Computed values

According to DFT-r2SCAN, WRuP (space group Pnma) has a Fermi-level DOS including spin-orbit effects of 0.71 per eV per atom and a cohesive energy with SOC of 6.04 eV atom⁻¹. According to DFT-HSE06, CsBiHgTe3 (space group Cmcm) has a calculated bandgap energy of 1.1 eV. At the DFT-r2SCAN level, Na2CuAlP2 (space group Ibam) shows an absolute value of the nuclear quadrupole coupling constant of copper of 2.82 MHz, a highest-frequency Cu NQR line of 1.52 MHz, an Al-site Vzz of -0.148 ×10²¹ V/m², a η of the EFG at Al of 0.53, an absolute value of the nuclear quadrupole coupling constant of aluminum of 0.526 MHz and a highest-frequency Al NQR line of 0.150 MHz. According to DFT-r2SCAN, FeNi12In3 (space group P4/mmm) has a Fermi-level density of states of 0.58 per eV per atom. At the r2SCAN+rVV10 level, NaAsF4 (space group P21/c) shows an As 4s orbital occupancy per atom of 1.6, a DOS-weighted average of E − E_VBM over occupied As 4s states of -6.47 eV, an As 4p orbital occupancy per atom of 1.3, a DOS-weighted average of E − E_VBM over occupied As 4p states of -4.15 eV, a F 2p orbital occupancy per atom of 5.6 and a DOS-weighted average of E − E_VBM over occupied F 2p states of -3.34 eV. According to r2SCAN+U, LiRaFeF6 (space group P312) has a calculated smallest direct gap of 4.02 eV and a calculated Eg (with SOC) of 3.95 eV. According to DFT-r2SCAN, TaRuIrZn (space group F-43m) has a Zn 3d orbital occupancy per atom of 9.9 and an occupied Zn 3d band centre relative to EF of -7.78 eV. According to DFT-r2SCAN, CuNbO3 (space group P21/c) has a calculated bandgap energy of 0.8 eV. Experimentally, CuNbO3 (C2/m) has an optical gap of 2.0 eV (at an unstated temperature). At the r2SCAN+rVV10 level, Cs3PaNp2Se6 (space group C2/m) shows a Fermi-level DOS including spin-orbit effects of 0.40 per eV per atom. According to DFT-r2SCAN, CsLaGe2O6 (space group C2/c) has a splitting of the top two valence bands of 0.00 eV. According to r2SCAN+U, NaCo(SO4)F·2H2O (space group P21/m) has a shear modulus G of 21.6 GPa, a Young's modulus E of 56.2 GPa, a Poisson coefficient of 0.30, a density of 2.84 g/cm^3, a K of 44.6 GPa and a universal anisotropy index A^U of 0.92. According to r2SCAN+rVV10, ordered In0.5Ga0.5Cl2 (space group Pnma) has a splitting of the top two valence bands of 0.00 eV. According to DFT-r2SCAN, Y12Al7Ge (space group I4/mcm) has a mean Bader effective charge QB of Y of 1.40 e, a mean Bader effective charge QB of Al of -2.10 e and a mean Bader effective charge QB of Ge of -2.13 e. According to DFT-r2SCAN, Sr2Zn(SeO3)3 (space group P-1) has a hole effective mass along [01−1] of 3.1 m₀, a hole effective mass mh* at 9° to the [011] axis of 15 m₀ and a hole effective mass at 5° from the normal to the bc plane of 21 m₀. At the DFT-r2SCAN level, Mg2Rh12P7 (space group P-6) shows a ρλ along the worst axis of 54.8 ×10⁻¹⁶ Ω m². According to DFT-r2SCAN, ScFe4As12 (space group Im-3) has a V/N of 17 A^3/atom.